Relaxed structures from a DFT study of I on S's site in MoS2 (P63/mmc)

They can include metastable forms and reference structures, such as a clean host or a free molecule. Learned potentials proposed many of the starting structures, and made any amorphous part.

A periodic cell (IMo18S35, charge -3), relaxed in HSE06 with forces of up to 0.15 eV/Å left:
54
Lattice="9.5196 0 0 4.7598 8.2442 0 0 0 12.4361" pbc="T T T"
S 1.597 0.928 1.519
S 4.756 0.91 1.527
S 7.936 0.905 1.532
S 3.168 3.665 1.533
S 6.346 3.664 1.534
S 9.514 3.662 1.53
S 4.771 6.402 1.542
S 7.938 6.412 1.534
S 11.109 6.409 1.533
Mo 3.175 1.83 3.054
Mo 6.328 1.82 3.054
Mo 9.533 1.821 3.057
Mo 4.745 4.562 3.066
Mo 7.931 4.581 3.059
Mo 11.098 4.574 3.061
Mo 6.351 7.343 3.059
Mo 9.523 7.328 3.066
Mo 12.696 7.313 3.057
S 1.612 0.924 4.58
S 4.758 0.917 4.595
S 7.922 0.9 4.566
S 3.166 3.658 4.598
S 6.352 3.658 4.594
S 9.512 3.671 4.575
S 4.769 6.408 4.59
S 7.935 6.411 4.593
S 11.113 6.409 4.596
I 9.486 1.78 7.262
S 4.747 4.575 7.832
S 12.652 7.26 7.841
S 3.171 1.812 7.895
S 6.331 1.807 7.895
S 7.919 4.604 7.88
S 11.062 4.575 7.899
S 6.345 7.29 7.869
S 9.496 7.321 7.894
Mo 1.624 0.84 9.443
Mo 7.904 0.799 9.408
Mo 4.755 0.914 9.418
Mo 3.192 3.685 9.385
Mo 6.323 3.704 9.389
Mo 4.732 6.381 9.385
Mo 7.907 6.406 9.434
Mo 11.097 6.4 9.418
Mo 9.473 3.77 9.489
S 6.354 1.843 10.926
S 9.5 1.821 10.872
S 3.173 1.85 10.936
S 4.747 4.575 10.939
S 7.869 4.6 10.97
S 11.127 4.576 10.958
S 6.308 7.284 10.957
S 9.507 7.329 10.956
S 12.682 7.277 10.96
